Simulation summary

[HSE06, with r²SCAN's spin-orbit correction] chalcopyrite CdP2Sn: theoretical energy gap of the cell's light-absorbing material = 1.14 eV; vs expt.: band gap 1.17 eV (chalcopyrite, 298 K, direct)
[r²SCAN+rVV10] CuLi2Sb [F-43m, no. 216]: enthalpy of formation = -0.5 eV/atom
[r²SCAN+U] O12Ti6V [P1, no. 1]: magnetic moment = 0.3 μB/atom
[DFT-r2SCAN] As4CdIn2Si [I-42m, no. 121]: average volume per atom = 26 Å³/atom
[DFT-r2SCAN] MgSnO3 [R3c], (01-15) surface (remark: may be polar): surface energy = 1.9 J/m^2
[DFT-r2SCAN] KBaP [F-43m], (331) surface (remark: may be polar): surface energy = 0.4 J/m^2
[DFT-r2SCAN] SrCd2P2 [P-3m1]: theoretical band gap = 1.2 eV; vs expt.: band gap 1.29 eV (a direct gap, at 298 K, by photoluminescence, on a powder)
[HSE06, with r²SCAN's spin-orbit correction] GePtSe [Pca2_1, no. 29]: theoretical energy gap of the cell's light-absorbing material = 0.91 eV
[r²SCAN+U] Li5Fe7O12 [P2/m]: magnetic moment = 1.0 μB/atom
[r²SCAN+U] Fe2LiNaO12Sn4 [C2, no. 5]: D_calc = 5.06 g/cm^3, energy relative to competing phases = 157 meV per atom
[DFT-r2SCAN] GaGdNi2 [Pmma, no. 51]: enthalpy of formation = -0.5 eV/atom
[the RPA on the bulk modulus (on r²SCAN's orbitals)] AgIn3P2Se2 [P-4m2, no. 115]: B_0 (RPA) = 63.4 GPa
[DFT-r2SCAN] N3Sc2Ti(10-1) surface [C2/m, no. 12]: surface energy = 1.4 J/m^2
[DFT-HSE06] K2O7SrTa2 [I4/mmm, no. 139]: theoretical band gap = 3.6 eV; vs expt.: optical gap 3.8 eV (roughly, at an unstated temperature, by diffuse reflectance, on a powder)
[r²SCAN+U] F5OV2 [P1, no. 1]: bulk modulus B = 29 GPa
[PBEsol+DMFT at 600 K with a fixed double counting, paramagnetic] Co4FeGa [C2/m, no. 12]: paramagnetic DMFT band gap = 0.0 eV, largest DMFT instantaneous local moment m_inst along the spin quantisation axis = 2.68 μB, max. long-lived local moment m_z (DMFT, PM phase) = 2.41 μB